Computed values

Calculations on Rb4PtBi2 in C2/m, no. 12 with r2SCAN+rVV10 yield an E_f of -0.40 eV/atom.

With r²SCAN, we obtain for BaAgAs in P-6m2 a magnetization M of 0.00 μ_B/atom.

With r²SCAN, we obtain for the (100) surface of CaOsSi3 in I4mm a work function of 4.01 eV.

With r2SCAN+rVV10, we obtain for α-aluminium trifluoride a density of 3.35 g/cm^3, an E_hull (compound itself excluded from the hull) of -3839 meV atom⁻¹ and a cohesive energy of the solid of 5.51 eV/atom. Experimentally, AlF3 (R-3c) has a density of 3.1 g/cm³ (trigonal) and a cohesive energy of 510 kcal/mol (298 K).

With HSE06, we obtain for ZnAl2Te4 in Pc a calculated min. direct gap of 2.52 eV.

Calculations on Si: the Si(001) surface with 1 B, 1 Ge and 1 Si added, structure 4cddc2 with r²SCAN yield an energy relative to the starting structure of -2.15 eV.

Calculations on NiPt2Zn in P4/mmm with PBE yield a cell volume per atom of 14.0 Å³ per atom.

Calculations on Ho2RuPt in Immm, no. 71 with r²SCAN yield a cell volume per atom of 19.7 Å³ per atom.

With r2SCAN+rVV10, we obtain for RbCu2Br3 in Cmcm, no. 63 an E_f of -0.90 eV/atom.

Calculations on Rb2HfI6 in Fm-3m, no. 225 with r2SCAN+rVV10 yield a cell volume per atom of 41.9 Å³ per atom.

Calculations on NaAlSi in P4/nmm, no. 129 with r²SCAN yield a density of 2.10 g/cm^3, an E_hull (compound itself excluded from the hull) of -102 meV atom⁻¹, a cohesive energy of the solid of 3.26 eV/atom and a Fermi-level density of states of 0.13 per eV per atom.

With r2SCAN+rVV10, we obtain for LuAuPb in F-43m a density of 12.95 g/cm^3, a cohesive energy of the solid of 4.54 eV/atom and a Fermi-level density of states of 0.057 per eV per atom.

With r²SCAN, we obtain for a neutral O monovacancy in ilmenite sodium metabismuthate in R-3, no. 148 a vacancy-induced change in total magnetic moment of 0.00 μB.

With PET-MAD, on a structure that it relaxed and DFT didn't, we obtain for the (0001) facet of Pt3Ga5Si in P3m1, no. 156 a COOH adsorption energy from relaxation with a machine-learned potential of -0.86 eV, a HCOO adsorption energy from relaxation with a machine-learned potential of -1.48 eV and a ΔE_COOH* − ΔE_HCOO* (ML potential, geometry relaxed with the same potential) of 0.62 eV.

Calculations on N,1,1,1-tetramethylgermanamine (200 °C) with B3LYP-D3(BJ) saddle energies with OrbMol vibrations in transition-state theory and a hole-coating simulation yield a log₁₀ of the exposure P·t required to coat the hole, in Pa·s of 4.34 and a log10 of the fractional coverage θ on the less reactive surface of -9.04.

With r²SCAN, we obtain for the (1 1 1) facet of Pt2PdGa in P4/mmm, no. 123 a work function of 4.96 eV.

With HSE (25% exact exchange in Si, 33% in Ge) defect energies with mass action, we obtain for Ge, doped with 10^19.92 cm⁻³ Ga, grown at 800 °C (remark: an upper limit) a log10 of the compensating charge concentration in cm⁻³ of 12.

With r²SCAN, we obtain for the (10-10) facet of MgTaAsS in P63mc, no. 186 a γ_surf of 0.65 J m-2.

With r²SCAN, we obtain for C: diamond with 1 Si added and 2 C removed, structure 154912 an energy relative to the starting structure of -4.58 eV.

With r²SCAN, we obtain for Na3AgO2 in Ibam, no. 72 a cell volume per atom of 14.4 Å³ per atom. Measurements on it find a volume of 14.68 Å³/atom (diffraction).

Calculations on 10 µm of 4H-BN, doped to 2e15 cm⁻³ with PBEsol yield an energy relative to the phase-separated binaries of 6.9 meV atom⁻¹.

Calculations on Pa3Al in I4/mmm, no. 139 with r2SCAN+rVV10 yield an E_f of -0.12 eV/atom.

Calculations on the (01-13) facet of 2H-cadmium diiodide with r2SCAN+rVV10 yield a γ_surf of 0.18 J m-2.

Calculations on 3-fold V_O beside both dopants in (Sn, Sc) co-doped polar HfO2 with Δμ(O) = −2 eV with VASP (PBEsol, Makov-Payne) yield a thermal ionisation energy of the first trapped electron of 2.50 eV, a first-electron relaxation energy of 1.19 eV, an effective correlation energy U of -0.285 eV and a binding energy E_b of 0.829 eV.

Calculations on the (1 0 1) facet of ReRh in Pmma, no. 51 with r²SCAN yield a work function of 4.72 eV.

Calculations on the (100) surface of NbO2Br in Pnma with r2SCAN+rVV10 yield an ionization potential (semilocal DFT) of 7.41 eV and a semilocal EA of 5.43 eV.

Calculations on GaSb grown at 700 °C (anion share 0.6) with Zn at a doping level of 10^20.18 cm⁻³ with VASP (PBEsol) (remark: in holes, at the solubility limit) yield a log10 doping limit (cm⁻³) of 20.72.

Calculations on GaAs, doped with 10^18.1 cm⁻³ Mg, grown at 1000 °C with anion share 0.4 and 10^−4 bar of hydrogen, annealed at 600 °C with our DFT code (r2SCAN) yield a log₁₀(p/cm⁻³) of 18.07, a log10 of the compensating charge concentration in cm⁻³ of 12.66 and a supersaturation of the dopant of -0.740 eV.

Calculations on GaP with 1×10¹³ cm⁻³ Mg at +0.5% strain with VASP (PBEsol) yield a binding energy of 43.7 meV, a ⟨r²⟩^(1/2) of 2.57 nm and an impurity freeze-out temperature of 50.3 K.

With PBE, we obtain for the (1 0 0) facet of AcPt in Fm-3m, no. 225 a γ_surf of 0.61 J m-2.

Calculations on marcasite-type ruthenium diantimonide with PBE yield a density of 8.73 g/cm^3, an E_hull (compound itself excluded from the hull) of -121 meV atom⁻¹, a cohesive energy of the solid of 4.27 eV/atom and a Fermi-level density of states of 0.03 per eV per atom. Measurements on RuSb2 (Pnnm) find a density of 9.063 g/cm³ (loellingite, 298 K).

With r2SCAN+rVV10, we obtain for CuAu-type copper indium ditelluride an E_f of -0.33 eV/atom. Measurements on CuInTe2 (I-42d) find a formation enthalpy of -107.1 kJ/mol.